First-principles data

PBEsol gives ordered YAl0.75Ga0.25O3 in P-1, triclinic a calculated smallest direct gap of 5.520 eV.

PBEsol gives Mn3BeS4 in Cm, monoclinic (remark: doubtful) a mean electron effective mass of 2.27 electron masses.

N12 gives ZnRbAs in P4/nmm, tetragonal (fixed KZnAs cell) a density of states within about 0.2 eV of the Fermi level of 0.046 states/eV per atom.

HSE06+D3 gives CdAt2 in R-3m, rhombohedral (at p = 2 GPa) a lowest optical phonon at the zone centre (negative if imaginary) of 42.42 cm⁻¹.

r²SCAN gives PtS2 in Fd-3m (remark: without LO-TO splitting) a highest zone-center phonon frequency of 354 cm⁻¹. In the lab, PtS2 (P-3m1) shows a highest zone-centre phonon of 343 cm⁻¹ (film, Raman).

rSCAN predicts that Fe2Co3Sn in P-3m1 (on the lattice of Fe2Co3Ge) has a net magnetic moment of 1.8 μB per atom.

PET-OMat-S (machine-learned potential) gives AlAgBa in P4/nmm, tetragonal (remark: without LO-TO splitting) a highest zone-center phonon frequency of 214 cm⁻¹.

OFR2 gives Mo3CrV4 in Fmmm, orthorhombic a density of states within about 0.2 eV of the Fermi level of 0.958 states/eV per atom.